First-principles data

D03 Fe3Si, uniaxially strained by -0.8% along [001] by HISS => density of states within about 0.2 eV of the Fermi level 0.239 states/eV per atom, spin polarisation near the Fermi level -10.55 %, largest spin moment on one atom 2.988 μB; vs experimental value: unstrained Fe3Si (Fm-3m): ordered moment 1.2 μB (for Fe)